First-principles data

| compound | symmetry | case | observed | method | theoretical band gap Eg [eV] |
|---|---|---|---|---|---|
| wurtzite GaP | P63mc | - | GaP (P63mc): band gap = 2.19 eV (nanostructure, film, 10 K, photoluminescence excitation) | DFT-PBEsol | 1.30 |
| BeZnS2 | P3m1 | biaxial ε∥ = +3%, (0001) plane | - | PBE+D3(BJ) | 3.03 |
| Ca3PSb | Pmm2 | - | - | r2SCAN+D3(BJ) | 0.64 |
| V3Ge | P63/mmc | - | V3Ge (A15, Pm-3n): band gap = 0 eV (a metal, no gap) | DFT-PBEsol | 0.00 |
| CuCdZn4O6 | R3 | - | - | WC | 0.00 |
| Al2AsSb | R3m | +2.4% biaxial strain in the (10-10) plane, other dimensions held | - | PBE0@PBE | 1.39 |
| Zn2SnGeO6 | R3 | - | - | HSE06@PBE | 3.30 |
| rutile SnO2 | - | biaxial ε∥ = +3%, (001) plane | unstrained SnO2 (P42/mnm): band gap = 3.6 eV (bulk) | MS2 | 1.13 |